Simulation summary

| Compound | Space group | Case | Method | Remark | Result | experiment |
|---|---|---|---|---|---|---|
| MgHg2Zn2Se5 | I-4m2 | (100) surface, 6.2 Å thick film | MS-B86bl | doubtful: it includes the strain energy of another functional's geometry | E_surf 0.2 J m⁻² | - |
| scheelite-type CaMoO4 | - | - | rSCAN | - | computed largest spacing between adjacent energy levels near the Fermi level 3.826 eV; computed energy gap between occupied and unoccupied states 3.826 eV | band gap 4.76 eV (single crystal, optical absorption edge) |